{"compound": "VTiSi₄", "space_group": "No. 38", "system": "+2.4% equibiaxial strain in (001)", "method": "PBEsol", "calculated electronic band gap [eV]": 0.0}
{"compound": "BaSrHfTiO6", "space_group": "F-43m", "method": "HSE06", "calculated electronic band gap [eV]": 4.0}
{"compound": "Ge₄SSeTe₂", "space_group": "No. 6", "method": "rev-vdW-DF2", "calculated electronic band gap [eV]": 0.3}
{"compound": "Cs2S", "space_group": "P63/mmc", "method": "PBEsol+D3(BJ)", "calculated electronic band gap [eV]": 2.3}
{"compound": "Ca₂Rb₃Cl₇", "space_group": "No. 139", "system": "under biaxial strain of +2% in the (110) plane, other dimensions fixed", "method": "PBEsol", "calculated electronic band gap [eV]": 4.8}
{"compound": "CuZn", "space_group": "Pm-3m", "system": "on the lattice of AuZn", "measured": "unstrained CuZn (Pm-3m): band gap = 0 eV (metallic, no gap)", "method": "PBEsol", "calculated electronic band gap [eV]": 0.0}
{"compound": "ordered Sn₀.₇₅Si₀.₂₅O₂", "space_group": "No. 12", "method": "PBEsol", "calculated electronic band gap [eV]": 1.3}
{"compound": "WS₃", "space_group": "No. 221", "system": "+1.5% equibiaxial strain in (001)", "method": "HSE06", "calculated electronic band gap [eV]": 0.0}
{"compound": "LuYCl₆", "space_group": "No. 5", "system": "uniaxially strained by +0.5% along [100]", "method": "PBE0", "calculated electronic band gap [eV]": 6.8}
{"compound": "ordered Hf₀.₇₅Ti₀.₂₅O₂", "space_group": "No. 121", "method": "PBEsol", "calculated electronic band gap [eV]": 3.4}
{"compound": "rhombohedral GeTe", "measured": "optical gap = 0.8 eV (crystalline, approximate absorption edge, probably Burstein-shifted above the true gap)", "method": "PBE", "calculated electronic band gap [eV]": 0.6}
{"compound": "ordered GaP₀.₆As₀.₄", "space_group": "No. 119", "system": "lattice parameters set to In₅P₃As₂ values", "measured": "unstrained GaP0.6As0.4 (alloy, F-43m): band gap = 2.1 eV (300 K)", "method": "PBE", "calculated electronic band gap [eV]": 0.0}